DFT results

| Crystal | Space group | System | Theory | Remark | Result | expt. |
|---|---|---|---|---|---|---|
| Th2Se5 | Pbcn | on the r2SCAN structure | LC-ωPBE | - | calculated direct band gap 5.30 eV | - |
| RbCuZrS3 | Cmcm | - | optB86b-vdW | - | cell volume per atom 22.2 Å^3/atom | - |
| rhombohedral germanium(II) telluride | - | - | PBE0 | - | ΔE$_f$ -0.05 eV atom⁻¹ | formation enthalpy = -7.8 kcal/mol (298 K) |
| α-titanium | - | - | LAK | - | modulus of elasticity in shear (isotropic) 59.4 GPa; Young's modulus (isotropic average) 153 GPa; polycrystalline Poisson's ratio ν 0.283; second-order elastic constant C$_{11}$ 194 GPa; second-order elastic constant C$_{12}$ 90.1 GPa; second-order elastic constant C$_{13}$ 68.7 GPa | shear modulus = 45 GPa (polycrystal, 298 K, commercial purity, grade 1, typical, torsion), Young's modulus = 117 GPa (hcp), Poisson's ratio = 0.308 (298 K, ultrasonic sound velocities), C11 = 162.4 GPa (α, hexagonal close-packed, single crystal, 298 K, adiabatic), C12 = 92 GPa (hcp alpha, single crystal, ultrasonic), C13 = 68 GPa (hcp, 4 K) |
| Co2TiSi | Fm-3m | - | optB86b-vdW | - | spin magnetic moment μ$_S$ on the cobalt atom 1.00 Bohr magnetons; spin magnetic moment μ$_S$ on the titanium atom 0.01 Bohr magnetons | - |
| orthorhombic holmium ferrite | - | - | r²SCAN0 | 4f moments left out | spin magnetic moment μ$_S$ on the iron atom 4.06 Bohr magnetons | ordered moment = 4.6 μB (for Fe, 43 K) |
| CoSb$_3$ (cobalt triantimonide) | Im-3 | - | r²SCAN+D3 | - | cell volume per atom 22.8 Å^3/atom | volume = 23.05 Å³/atom (diffraction) |
| rock-salt TmAs | Fm-3m | - | revPBE+D3 | - | cell volume per atom 22.5 Å^3/atom | volume = 23.28 Å³/atom (diffraction) |
| NaCl-type potassium iodide | - | - | rVV10 | - | ΔE$_f$ -1.52 eV atom⁻¹ | formation enthalpy = -78.3 kcal/mol (NaCl type, 298 K) |
| Yb-211 (BaYb$_2$CuO$_5$) | - | - | r²SCAN+rVV10 | - | calculated energy band gap 0.32 eV | - |
| monoclinic copper germanium sulphide | - | - | RPBE | - | compressional wave velocity v$_p$ 5.00 km/s; speed of sound (shear) 2.75 km/s; Debye temperature (Θ$_D$) 335 K | longitudinal speed of sound = 5.66 km/s (298 K, ultrasonic), Debye temperature = 254 K (300 K) |
| titanite-type CaSi2O5 | C2/c | - | DFT-HSE06 | - | cell volume per atom 10.1 Å^3/atom | volume = 10.00 Å³/atom (diffraction) |
| intermetallic CaMg$_2$ | P6$_3$/mmc | - | vdW-DF3-opt2 | - | a 6.203 angstrom; unit cell dimension c 9.936 angstrom | a = 6.23, c = 10.12 Å (hexagonal, phase in as-cast multiphase Mg-Ca-Mn-Zr-Y alloy, XRD) |
| cubic Laves phase LuIr$_2$ | - | - | PBE+D3 | - | a 7.448 angstrom | a = 7.443 Å (diffraction) |
| L12 ErPt$_3$ | - | - | BLYP | - | ΔE$_f$ -1.11 eV atom⁻¹ | formation enthalpy = -374.4 kJ/mol (powder, direct synthesis calorimetry) |
| SrBi$_2$Nb$_2$O$_9$ (strontium bismuth niobium oxide) | Cmc2$_1$ | - | DFT-HSE06 | - | calculated energy band gap 3.77 eV | band gap = 3.43 eV (powder, UV-visible absorption edge) |